Simulation summary

compound; symmetry; case; functional; theoretical E_gap [eV]; lab value
Pt₂TiTa; P4/mmm; -; LAK; 0.00; -
AgP₃O₈; C2/m; -; DD-r2SCANH; 6.76; -
Ir₄FeCr₄; Imm2; -; LDA (VWN); 0.00; -
Pb2SeTe; P4/mmm; -; HSEsol; 0.45; PbSe0.5Te0.5 (alloy, Fm-3m): band gap 0.3 eV (300 K, optical gap)
Sc₄HgP₄Te; R3m; using the HgIn₄P₄Te cell parameters; HSE06; 0.74; -
C₄F₁₂O₅Sb₂; C2/c; at 3 GPa; DD-PBE0; 8.93; -
SnSe (tin selenide); -; two-dimensional structure, in-plane ε_xx = ε_yy = +6%; PBE0@PBE; 2.17; -
Zn₂SnCdTe₄; I4̄; -; PBE0; 1.49; -
SnSb2Te4; R-3m; -1.5% uniaxial strain along [1-100]; GW (G0W0@r2SCAN); 0.43; -
PbCd2Se3; P21/m; -; M06-SX; 0.98; -
Fe₅NbHf₄; P4/mmm; magnetic moments reversed on every other (110) plane; r2SCAN; 0.00; -
TiZr₃Ca₄O₁₂; P4/mmm; at 2 GPa; HSE06; 3.15; -
Y₃GeC; Pm3̄m; -; HSE06; 0.00; -
Mo₂N (dimolybdenum nitride); P4₂/mnm; -; HSE06; 0.00; Mo2N (phase not stated): band gap 0 eV (a metal, no gap)
Mg₄BC; P3̄m1; P3̄m1 site ordering, fraction of unlike pairs = 0%; HSE06; 0.00; -
RuC (ruthenium carbide); Immm; using the RuB cell parameters; LDA; 0.00; -
AlCu₄; I4/m; -; LDA; 0.00; -
CdCo; P6/mmm; up-up-down spin configuration; PBEsol+SOC; 0.00; -
ZrPt2S2Se4; P-3m1; -; N12-SX; 0.28; -
Pb₂Zn₂Ba₃Ge₂; Cm; -; BEEF-vdW; 0.00; -
Pb₄SnSe₅; R3̄m; uniaxially strained by -1.2% along [11̄00]; PBEsol; 0.00; -
C₅H₆N₂O₅; P1̄; at 2 GPa; evGW0@r2SCAN; 5.12; -
AuNb; P4/mmm; ε_biax = -1% in the (001) plane; r2SCAN; 0.00; -
SnPbMgSe₃; P3m1; -; HSE06; 0.54; -